DFT results

Compound  Symmetry  Case  expt.  Functional  Result
titania-II  Pbcn  Ga<sub>Ti</sub> center, 12.5% Ga substitution  -  r2SCAN meta-GGA  unit-cell edge length a 4.535 Å; lattice constant b 5.528 Å; lattice parameter c 4.924 Å; average distance from the impurity site to the 6 nearest atoms 1.988 Å; change in average atomic volume 0.202 %
CaMg<sub>2</sub>Sb<sub>2</sub>  P-3m1  -  a = 4.66, c = 7.58 Å (CaAl2Si2 type, trigonal, literature diffraction)  DFT (PBEsol)  unit-cell edge length a 4.642 Å; lattice parameter c 7.463 Å
WMoAl10  P312  -  -  DFT (PBE)  unit-cell edge length a 4.915 Å; lattice parameter c 8.890 Å
Re<sub>2</sub>MoO<sub>9</sub>  Cmmm  -  -  DFT (PBEsol)  unit-cell edge length a 7.345 Å; lattice constant b 12.78 Å; lattice parameter c 3.770 Å